1. Rb2CdF2I2 (space group I4/mmm), -1.5% biaxial strain in the (001) plane, other dimensions held: PBEsol+D3(BJ) calculated direct band gap 2.438 eV
2. Al5P2AsSb2 (space group R3m, No. 160): optB88-vdW calculated direct band gap 0.426 eV
3. AcF2I (space group P-3m1, No. 164), uniaxial strain ε = -2.4% along [1-100]: r2SCAN+D3(BJ) calculated direct band gap 4.794 eV
4. Sn2TiS3Se3 (space group P3m1), at 2 GPa: sX-LDA calculated direct band gap 0.961 eV
5. ilmenite NaNbO3, (0001) biaxial strain, ε_∥ = +2%, ε_⊥ = 0: HSE06 calculated direct band gap 5.523 eV; vs experimental value: unstrained NaNbO3 (Pbcm): smallest direct gap 4.45 eV (295 K, spectroscopic ellipsometry)
6. Al3PAs2 (space group P3m1, No. 156), constrained to the Al3PSb2 lattice: evGW0@PBEsol calculated direct band gap 1.821 eV
7. rhombohedral GeTe, sheared by +1.5% between the [0001] and [1-100] axes: SCAN calculated direct band gap 0.507 eV
8. CsCl2 (space group C2/m, No. 12): r²SCAN calculated direct band gap 2.691 eV
9. Pb2AlNbO6 (space group Fm-3m, No. 225), constrained to the Ba2AlNbO6 lattice: HSE06 calculated direct band gap 3.771 eV
10. Sc3GaN4 (space group I4/mmm, No. 139), under 5 GPa pressure: HSE06 calculated direct band gap 1.597 eV
11. MgSnN2 (space group I-42d, No. 122): r2SCANh calculated direct band gap 2.170 eV; vs experimental value: MgSnN2 (alloy, Fm-3m): band gap 2.3 eV
12. Mg3HgTe4 (space group P-43m, No. 215): RS-DDH+SOC calculated direct band gap 1.882 eV
13. CaZrN2 (space group R-3m, No. 166), under 8 GPa pressure: TASK calculated direct band gap 1.871 eV
14. YSeO3F (space group P21/m), +1.5% uniaxial strain along [100]: HSE06 calculated direct band gap 5.608 eV
15. Cd2Zn2SSe3 (space group P3m1, No. 156): PBEsol calculated direct band gap 0.803 eV
16. PbGe3O8 (space group Cmmm), on the lattice of SnGe3O8: vdW-DF calculated direct band gap 0.709 eV
17. Ti2SiO6 (space group P-31m): M08-SO calculated direct band gap 7.089 eV
18. Mg3NSb (space group Pm-3m, No. 221), under 5 GPa pressure: PBEsol calculated direct band gap 0.921 eV; vs experimental value: Mg3NSb (Pm-3m): smallest direct gap 1.3 eV (film, 295 K, optical absorption onset)
19. As2Se3 (space group C2/m, No. 12), under uniaxial strain of -1.5% in the [010] direction, other dimensions fixed: PBE0 calculated direct band gap 1.710 eV; vs experimental value: unstrained As2Se3 (phase not stated): smallest direct gap 2.2 eV (single crystal, optical absorption and photoconduction)
20. CaH4Se2Br2 (space group C2/m, No. 12): B3LYP calculated direct band gap 4.630 eV
21. CaPbF6 (space group Fm-3m), at 8 GPa: HISS calculated direct band gap 7.854 eV
22. Ba2Lu2O5 (space group P4/mmm, No. 123): LDA calculated direct band gap 1.976 eV
23. Na2LiAg3C6 (space group R32, No. 155), uniaxial strain ε = +1.5% along [11-20]: r2SCAN+D3(BJ)-ATM calculated direct band gap 2.626 eV
24. MgGe2Zn4O7 (space group R3m, No. 160): HSE06 calculated direct band gap 1.405 eV